First-principles data

ordered Hf0.5Zr1.5Cu (P4mm, No. 99) by r2SCAN (remark: without LO-TO splitting) => highest-frequency Γ mode without LO–TO splitting 212 1/cm
Al2Nb (P6/mmm, No. 191) by vdW-DF3-opt2 (remark: without LO-TO splitting) => highest-frequency Γ mode without LO–TO splitting 383 1/cm
KSeO2F (P21/m), +0.8% uniaxial strain along [100] by HSE06 (remark: without LO-TO splitting) => highest-frequency Γ mode without LO–TO splitting 937 1/cm
ThLi2Rb2O4 (C2/m, No. 12), +0.75% (010) biaxial strain by r2SCAN (remark: without LO-TO splitting) => highest-frequency Γ mode without LO–TO splitting 569 1/cm
hexagonal CdSe, (10-10) plane strained biaxially by +2%, remaining dimensions unchanged by Stillinger-Weber (force field) (remark: without LO-TO splitting) => highest-frequency Γ mode without LO–TO splitting 251 1/cm
B2 MnNi (Pm-3m, No. 221) by MEAM (force field) (remark: without LO-TO splitting) => highest-frequency Γ mode without LO–TO splitting 311 1/cm
LiI (P-3m1, No. 164) by rev-vdW-DF2 (remark: without LO-TO splitting) => highest-frequency Γ mode without LO–TO splitting 296 1/cm [measured: LiI (Fm-3m): highest zone-centre phonon = 144 cm⁻¹ (film, far-infrared transmission)]
PbO2 (I41/amd, No. 141), -3% (100) biaxial strain by LDA (remark: without LO-TO splitting) => highest-frequency Γ mode without LO–TO splitting 738 1/cm [measured: unstrained PbO2 (P42/mnm): highest zone-centre phonon = 653 cm⁻¹ (Raman)]
V2S3 (R-3c, No. 167), at p = 6 GPa by PET-MAD-S 1.6 (machine-learned potential) (remark: without LO-TO splitting) => highest-frequency Γ mode without LO–TO splitting 462 1/cm
OsNO2F6 (Cmmm), at 6 GPa by HSE06+D3(BJ) (remark: without LO-TO splitting) => highest-frequency Γ mode without LO–TO splitting 2544 1/cm
In2AlGa2N5 (R3m, No. 160) by r2SCAN (remark: without LO-TO splitting) => highest-frequency Γ mode without LO–TO splitting 797 1/cm
Zn2HgTe3 (P3m1, No. 156), sheared by +2.4% between the [1-100] and [11-20] axes by PET-OMAD-S (machine-learned potential) (remark: without LO-TO splitting) => highest-frequency Γ mode without LO–TO splitting 184 1/cm